Calculated properties

SrCaPBr (space group P4/mmm), neutral Br interstitial, 32-atom cell, from the pure elements by PBEsol => formation energy E_f -0.8 eV
wurtzite OZn, (10-10) face, 11.4 Å thick by vdW-DF-cx (remark: doubtful: it includes the strain energy of another functional's geometry) => surface energy σ 1.1 J/m²
h-ZrRuP (space group P-62m), (10-10) surface, 5.6 Å film by MACE-MPA-0 (machine-learned potential) => surface energy σ 2.0 J/m²
BaMn2Sb2 (space group I4/mmm), molybdenum dopant on a manganese site (Mo_Mn), 25% Mo-doped by PBEsol (remark: not the ground state) => unit-cell edge length a 4.270 Å, unit-cell edge length c 13.72 Å, average distance from the dopant site to its 4 nearest neighbors 2.652 Å, relative change in mean atomic volume 1.271 %
ScGa3O6 (space group R3) by PBEsol => hole effective mass mh* harmonically averaged over directions 1.885 m_0, Hill shear modulus 84.67 GPa, E_Hill 223.2 GPa, Γ-point frequency of the computational cell's topmost phonon branch 657.5 cm^-1, formation energy referenced to the R-3c phases of Sc2O3 and Ga2O3 24.19 meV per atom, Poisson's ratio νH in the Hill approximation 0.318
CdMg2O3 (space group P-3m1), (10-10) face, 5.4 Å thick by PBE+D3 => ionization energy 2.8 eV
CuO, (101) film, about 8 Å thick, with S for the outermost O by PBEsol (remark: doubtful: the cells may be in different spin or electronic states, so their differences needn't come from the stated change) => workfunction 5.3 eV
AlCo (space group P4/mmm) by optB88-vdW => Debye temperature from elastic wave velocities 609.9 K [experimental value: AlCo (Pm-3m): Debye temperature 630 K (calorimetric, adiabatic low-temperature calorimetry)]
Hf3S5Se3W (space group Pm) by optB88-vdW => E_f -1.3 eV per atom
Te5Zr (space group Cmcm), isolated sheet, 1-layer-thick film by PET-MAD-S 1.6+D3(BJ) (machine-learned potential) => E_f -0.5 eV per atom
FeMn (space group P4/mmm), (101) face, 7.9 Å thick by WC (remark: doubtful: it includes the strain energy of another functional's geometry) => surface energy σ 2.9 J/m²
Ge2SSe (space group Pmc21), isolated sheet, 1-layer-thick film by LDA (remark: doubtful: it includes the strain energy of another functional's geometry) => E_f -0.2 eV per atom
Li2MnFeO4 (space group Pmm2) by PBEsol => E_f -1.8 eV per atom
CsO4Rb7 (space group P-43m) by PBEsol => theoretical bandgap energy 1.5 eV
HfIN (space group R-3m) by HSE03 => theoretical bandgap energy 1.6 eV
In5AlTe6, sheet by LDA (remark: doubtful) => EA 4.1 eV
Cd2Te3Zn (space group I-4m2), (100) face, 9.1 Å thick by PBE+D3 => ionization energy 5.3 eV
cuprite (Cu2O), neutral oxygen self-interstitial (O_i), 24-atom supercell, O-rich conditions by PBEsol => formation energy E_f 0.0 eV
Ru2CuAl (space group Pmn21), (100) surface, 4.3 Å film by PBEsol => mean nearest-neighbour (NN) spacing 2.488 Å, geometric slab thickness excluding atomic radii 2.457 Å, smallest interatomic separation 2.408 Å
Al2Co (space group P-3m1) by PBEsol => mean atomic volume 13 Å³ per atom
PtS4Sn (space group C2/m), arsenic dopant on a sulfur site (As_S) (next to 2 Pt and 1 Sn), 1 out of 24 by rev-vdW-DF2 => theoretical max. energy gap near EF 0.324 eV, theoretical highest occupied to lowest unoccupied eigenvalue gap 0.000 eV
PtPd5Si3 (space group Amm2), (010) surface, 16.7 Å film by MACE-MPA-0 (machine-learned potential) => surface energy σ 1.4 J/m²
Sc2InN3 (space group Immm) by PBE => mean atomic volume 12 Å³ per atom
SiO2 (space group I41/amd), N substituting for O, 12.5% N by PBE (remark: doubtful) => highest spin moment of any atom 0.292 Bohr magnetons
O8WZr3 (space group P1) by PBEsol => ρ 7.171 g/cm^3, mean nearest-neighbour (NN) spacing 2.053 Å, unit-cell edge length a 5.071 Å, lattice constant b 5.147 Å, unit-cell edge length c 5.290 Å, avg. distance from Zr to its 7 NNs 2.152 Å
Cd5S3Se2 (space group I-4m2), (100) face, 4.2 Å thick by r2SCAN => ionization energy 6.0 eV
polar orthorhombic HfO2 (space group Pca21) by SCAN => theoretical bandgap energy 4.9 eV [experimental value: HfO2 (monoclinic, P21/c): band gap 5.7 eV]
B2 AlRu, (110) face, 4.2 Å thick by PBEsol => workfunction 4.8 eV
AlGa3N4 (space group Cmmm), carbon dopant on a nitrogen site (C_N) (next to 1 Al and 5 Ga), 6.25% C-doped by LDA => theoretical highest occupied to lowest unoccupied eigenvalue gap 0.000 eV
Au2CuSn3 (space group P-3m1) by optB88-vdW => E_f 0.0 eV per atom
Al2As3In (space group P3m1), (11-20) face, 4.1 Å thick by r2SCAN => mean nearest-neighbour (NN) spacing 2.427 Å, geometric slab thickness excluding atomic radii 2.841 Å, smallest interatomic separation 2.385 Å
CdMgO4Zn2 (space group Pm) by PBE => theoretical bandgap energy 0.8 eV